Simulation summary

Formula, Symmetry, System, experiment, Functional, Remark, Result
transition-state structure for vapor-phase formation of Si(CH₃)₃(OSiH₃) and HCl from SiCl(CH₃)₃ and SiH₃OH, -, "singlet path; second reactant: a molecular model of a lone silanol, in its smallest model; surface modeled: silica", -, ωB97X-D3(BJ), -, imaginary-mode wavenumber (magnitude) 158 cm⁻¹; Hirshfeld fragment charge (first reactant) -0.16 e
"Si–N bond scission in aqueous Si(CH₃)(NH₂)₂-NHSiH₃, a molecular model of SiCN, by H2O with the aid of H₃PO₄", -, "3 additional explicit H₂O, etchant at 1 mol L⁻¹, alternative pathway (associative) rather than the lowest found", -, r²SCAN-D4/SMD//B3LYP-D4, this method missed its lab check; ωB97M-V's Si-N barriers are far below those from measured etch rates, ΔG‡ at 25 °C (maximum rise in G from the reactants or any prior minimum) 43.4 kJ mol⁻¹
an isolated pair of neutral Cl and Te atoms, -, "lowest electronic state found, relative to the separate atoms", -, scalar-relativistic ωB97M-V, not checked against measurements, interaction energy ΔE_int at 2 Å -1.494 eV; interaction energy ΔE_int at 2.2 Å -2.651 eV
BC(ads) on Ir(111), -, -, -, optB88-vdW//rev-vdW-DF2, the same calculation in rev-vdW-DF2 missed its lab check, "energy of formation from BH₃(g), CH₄(g) and H₂(g) 0.50 eV"
molybdenum, Im3̄m, -, volume = 15.59 Å³/atom (diffraction), PBEsol, -, average volume per atom 15 Å^3/atom
wurtzite-structure AlN containing 12.5 at.% beryllium and 12.5 at.% titanium relative to total cations, -, "cell and ions relaxed to zero stress, single Al₃₆Be₆Ti₆N₄₈ SQS cell", -, HSE06, not checked against measurements, a-axis length 3.110 Å; c 4.888 Å
gas-phase dissociative ionization e⁻ + GeF4(NCMe) → GeF4 + MeCN⁺ + 2 e⁻, -, NCMe: acetonitrile, -, r²SCAN-D4//ωB97X-D3(BJ), not checked against measurements, thermochemical threshold Eth(0 K) 12.03 eV
"Si(100)-(2×1), with one H on each dimer atom", -, "Si atom (in H2ISi; bonded to 2 H and I, and to Si of the surface) of the adsorbed product of the step Si-H* + SiH2I2 → Si-SiH2I* + HI, coverage 0.85 per nm²", -, HSE06 ΔSCF on r²SCAN+rVV10 geometries, "its lab check passed, but had no case like this; the product may have lower forms", "Si 2p3/2 core-level binding energy (CLBE, from the surface's pre-adsorption vacuum level, aligned to one measured peak) 105.42 eV; ΔBE(Si 2p3/2) vs. the substrate peak 1.51 eV"
clean copper (111) surface, -, "ordered monolayer of the phosphonic acid C12H24F3O3P (R-PO(OH)2 → RPO3H* + ½ H2, R = 12,12,12-trifluorododecyl), 3.64 molecules/nm², 1 per cell", -, BEEF-vdW on rev-vdW-DF2 geometries, not checked against measurements, reaction energy per molecule relative to the uncoated surface and gas-phase molecules (negative = favorable) -1.54 eV; φ (uncoated substrate) 4.99 eV
"amorphous mixed oxide of indium, gallium and zinc in the atomic proportions 2:2:1", -, "O atom (of a hydroxyl; neighbours In at 2.12 Å (which has 6 O), In at 2.25 Å (4 O), In at 2.43 Å (6 O); H at 0.969 Å; 0.97 Å from the defect) at interstitial H (charge -1; as a hydroxyl; nearest metals Ga at 2.7 Å, In at 2.7 Å, In at 2.8 Å, In at 2.9 Å and In at 3.1 Å)", -, HSE06 on r²SCAN geometries, "such values missed their lab check; a learned potential made the glass; metals trap two of the electrons, and in HSE06 such forms are almost never as stable as charge +1", ¹⁷O QCC (C_Q) -6.20 MHz; EFG asymmetry parameter η 0.33
C adlayer on the mixed Al/Ru-terminated RuAl(110) surface, -, A = 1.01 nm², -, r²SCAN+rVV10//rev-vdW-DF2, not checked against measurements; lies above a mixture of thinner and denser layers in rev-vdW-DF2; the slab's lower magnetic state isn't used, "average formation energy per adsorbate with respect to CH₄ and H₂ gases, 9.9 adsorbates/nm² 2.38 eV"
"NH₂/NH-terminated a-Si₃N₄ (4.3 NH₂ nm⁻², 4.3 NH nm⁻²)", -, "C atom (bonded to 3 H and C; one of 2 alike) of intact adsorbed AlMe2(OiPr), adsorbed at an areal density of 0.86/nm²", -, PBEsol ΔSCF on r²SCAN+rVV10 geometries, "not checked against measurements; one small patch, and a learned potential made the glass; the surface is metastable, as it has a lower form", C 1s core-level shift with respect to C bound to 3 H and one C in gas-phase dimethylaluminum isopropoxide (DMAI) -1.89 eV
"amorphous mixed oxide of indium, gallium and zinc in the atomic proportions 1:2:1", -, "O atom (bonded to 2 In, 1 Ga and 1 Zn at 1.81 to 2.34 Å), non-defective cell, melt-quench realization 2", -, LAK on r²SCAN geometries, such values missed their lab check; a learned potential made the glass, ¹⁷O QCC (C_Q) -2.95 MHz
pristine Ru(0001), -, "reaction [C2H3O2]* + Ru(dmpd)2 → dmpd* + [C2H3O2]Ru(dmpd)* (Ru(dmpd)2 = bis(2,4-dimethylpentadienyl)ruthenium) at a full inhibitor layer of acetic acid (bound by AcOH → C2H3O2* + ½ H2; 7.6 per nm²), less one molecule per cell,, supercell area of 1.57 nm²", -, rev-vdW-DF2//r²SCAN+rVV10, "not checked against measurements; from a constrained structure, not a true saddle", ΔE‡ relative to the separated reactants 5.25 eV; activation barrier from the adsorbed state 5.74 eV
5-atom Zn cluster on the bare m-HfO₂(1̄11) surface, -, "most stable cluster geometry obtained, surface reaction not included", -, r²SCAN+rVV10, this method missed its lab check, "−E_form per atom of the adsorbed cluster, relative to isolated adatoms (positive = stable) 0.29 eV; detachment energy of one atom to an isolated adatom 0.46 eV; E_form per atom (vs. bulk metal) 0.86 eV; mean adsorption energy per atom relative to free atoms (positive = exothermic) 0.83 eV; dissociation energy into adsorbed 3-atom and 2-atom clusters 0.59 eV"
pristine Cu₂O(111), -, "ordered monolayer of the alcohol C12H26O (R-OH → RO* + H*, R = dodecyl, H* on a surface anion), 4.84 molecules/nm², 3 per cell", -, rev-vdW-DF2, "this kind of calculation missed its lab check; such changes were mostly too negative; a non-stoichiometric surface may be more stable; not every molecule is bonded to the surface; protons moved, so the layer isn't quite the equation's product; includes a rearrangement of the surface", "work function shift ΔΦ on coating (vacuum-level step, excluding band bending) -1.60 eV"
wurtzite GaN with Ca on 12.5% of the cation sites and Si on 12.5% of the cation sites, -, "stress-free, one quasi-random Ga36Ca6Si6N48 cell, uniform polarization reversal through the layered hexagonal structure", -, r²SCAN+rVV10, this method missed its lab check; real films switch at far lower fields, "intrinsic coercive field from max. dE/dP along the path, forward switching 41.6 MV/cm; intrinsic switching field from the maximum slope of the energy path, backward 42.9 MV/cm"
"initially bare Pd(110), after adsorbing 7.0 Cl per nm²", -, "reaction Cl(g) → Cl(surface), 0.86 nm² cell", -, RPBE//r²SCAN+rVV10, r2SCAN+rVV10 missed its lab check; its electronic state is in doubt; r2SCAN+rVV10's magnetism here may be an artefact, mean energy of reaction for building up this coverage from zero -2.51 eV
amorphous indium-zinc oxide (1:1 In:Zn), -, "O atom (bonded to 3 In and 1 Zn; 3.34 Å from the defect) at an O vacancy holding one H (charge +1; as H on metal; the missing O was bonded to 1 In and 3 Zn; nearest metals Zn at 1.7 Å, In at 2.2 Å, Zn at 2.4 Å, Zn at 2.5 Å and In at 3.3 Å)", -, r2SCAN, such values missed their lab check; a learned potential made the glass, ¹⁷O QCC (C_Q) -2.64 MHz; EFG asymmetry parameter η 0.53
an isolated pair of neutral Sc and W atoms, -, "lowest electronic state found, relative to the separate atoms", -, scalar-relativistic CCSD(T), "not checked against measurements; lacks spin-orbit coupling, which matters here", interaction energy ΔE_int at 1 Å 133.6 eV; interaction energy ΔE_int at 1.1 Å 82.67 eV; interaction energy ΔE_int at 1.2 Å 51.15 eV; interaction energy ΔE_int at 1.3 Å 30.81 eV; interaction energy ΔE_int at 1.4 Å 17.87 eV; interaction energy ΔE_int at 1.5 Å 9.819 eV
amorphous Al3O3N, -, "reaction Al-O + H2O → Al-OH + H-O of one molecule with one Al-O bond, at one 1.74 Å bond picked for a low transition state, with the attacked Al bonded to 3 O and 1 N, and the leaving O to 3 Al at angles of 117° and 126° to the bond, with the molecule beside it, before it reacts", -, r²SCAN+rVV10, a learned potential made the glass; other bonds change too, Al(attacked)–O(leaving) distance 1.76 Å; internuclear distance r between the attacked aluminum and the oxygen of the attacking molecule 2.88 Å; separation between the incoming molecule's O and the transferred H 1.03 Å; distance of the transferred hydrogen atom from the leaving oxygen atom 1.42 Å
the gas-phase protolysis TaBr5 + HCOOH → Ta(HCOO)Br4 + HBr, -, -, -, transition-state theory with Eckart tunneling on r²SCAN-D4//ωB97X-D3(BJ), "the same calculation in ωB97M-V missed its lab check on rates; overstated, as the saddle lies below the reactants; another path may be far faster", log10(k∞/cm³ molecule⁻¹ s⁻¹) at 100 °C -14.2; log10(k∞/cm³ molecule⁻¹ s⁻¹) at 200 °C -14.1; log10(k∞/cm³ molecule⁻¹ s⁻¹) at 300 °C -14.0; log10(k∞/cm³ molecule⁻¹ s⁻¹) at 400 °C -14.0
the reaction Ta(N(CH3)2)3(NH2)* → Ta(N(CH3)2)2(NH2)* + N(CH3)2* on N-terminated ε-TaN(10-11), -, -, -, optB88-vdW//rev-vdW-DF2, this method puts whole depositions too far uphill, ΔrE for separately adsorbed species -0.52 eV
α-quartz silicon dioxide, -, "F–B complex (F_O–B_Si), charge 0, atom: B with 3 O at 1.36 to 1.37 Å, part of the defect", -, PBEsol ΔSCF on r²SCAN geometries, "such values missed their lab check, which had only other elements", B 1s XPS chemical shift vs. B on the Si site (q = -1) 1.40 eV
gaseous MoCl(NCMe)2, -, name: bis(acetonitrile)chloromolybdenum, -, r²SCAN-D4//ωB97X-D3(BJ), -, electronic energy of the quartet relative to the sextet 0.10 eV
Ti on Hf's site in a stack of amorphous HfO2 and amorphous SiO2 between TiN(001) electrodes with 1.7 more O per nm², -, "2.1 Å from the electrode's outer plane at interface 1 (with the amorphous HfO₂), at a site bonded to 1 N + 6 O, 8.6×10¹³ per cm²", -, r2SCAN, one site in one model; includes a wider rearrangement of the stack; not checked against measurements, formation energy at the electrode's Fermi level (against hcp Ti and hcp Hf) 0.41 eV
Si-doped monoclinic HfO₂ (P21/c) with 9.38% of cation sites substituted, -, "cell and ions relaxed to zero stress, single Hf₂₉Si₃O₆₄ SQS cell", -, r²SCAN+rVV10, not checked against measurements; the monoclinic phase is strongly distorted, ε∞ (mean) 4.46
gaseous RuMeCl2⁺, -, "triplet, cation of: dichloro(methyl)ruthenium", -, r²SCAN-D4//ωB97X-D3(BJ), a ground state's spin is unsure, electronic spin-state splitting E_quintet − E_triplet -0.09 eV
the reaction Co(Me-amd)2(g) + Al(N(CH3)2)3(g) → CoAl(s) + 3 CH3NCH2(g) + 2 CH3CN(g) + C2H4(g) + 2 HCN(g) + 9/2 H2(g), -, "Me-amd: N,N'-dimethylacetamidinate", -, optB88-vdW//rev-vdW-DF2, "this method missed its lab check, putting depositions too far uphill", "ΔE_rxn (electronic) 8.03 eV; reaction free energy ΔG(T = 200 °C, pi = 1 bar for each gas) -0.58 eV; reaction free energy ΔG(T = 300 °C, pi = 1 bar for each gas) -2.06 eV; reaction free energy ΔG(T = 400 °C, pi = 1 bar for each gas) -3.54 eV"
isolated neutral Kr–Nb diatomic system, -, "zero of energy at infinitely separated atoms, lowest electronic state obtained", -, scalar-relativistic MP2, not checked against measurements, interaction energy ΔE_int at 2.6 Å 0.081 eV; interaction energy ΔE_int at 2.8 Å -0.037 eV
amorphous In-Ga-Zn oxide (In:Ga:Zn = 1:1:4), -, "O atom (bonded to 1 In, 1 Ga and 1 Zn; 3.22 Å from the defect) at interstitial H (charge +1; as a hydroxyl; nearest metals Zn at 2.5 Å, Zn at 2.5 Å, In at 2.6 Å, Zn at 2.7 Å and In at 2.7 Å)", -, LAK on r²SCAN geometries, such values missed their lab check; a learned potential made the glass; includes a lasting rearrangement of the glass, ¹⁷O QCC (C_Q) 4.83 MHz
amorphous In-Ga-Zn oxide (In:Ga:Zn = 2:1:3), -, "O atom (bonded to 2 Ga and 1 Zn; 3.89 Å from the defect) at an O vacancy holding two H (charge +2; as one H on metal and a hydroxyl; the missing O was bonded to 1 In and 3 Zn; nearest metals Zn at 1.7 Å, Zn at 2.2 Å, Zn at 2.2 Å, In at 2.5 Å and Zn at 3.0 Å)", -, LAK on r²SCAN geometries, such values missed their lab check; a learned potential made the glass, ¹⁷O QCC (C_Q) 4.41 MHz